tolbachite (CuCl₂) (space group C2/m), +1.5% shear deformation between [100] and [010]
functional: rev-vdW-DF2
maximum atom-resolved spin moment: 0.475 μB
E_strained − E_unstrained: 0.187 meV per atom
shear stress component: 0.156 GPa
measured: unstrained CuCl2 (monoclinic layered, C2/m): ordered moment 0.5 μB (for Cu, 2 K, neutron powder diffraction)

lithium niobate-type TiFeO₃, at 5 GPa
functional: r2SCAN
maximum atom-resolved spin moment: 3.744 μB
measured: TiFeO3 (R-3) at ambient pressure: ordered moment 4 μB (for Fe, approximate, neutron diffraction)

BaCuB₂O₅ (space group C2)
functional: PBE
maximum atom-resolved spin moment: 0.590 μB

Mn2OSe (space group P-4m2)
functional: HSEsol
maximum atom-resolved spin moment: 4.257 μB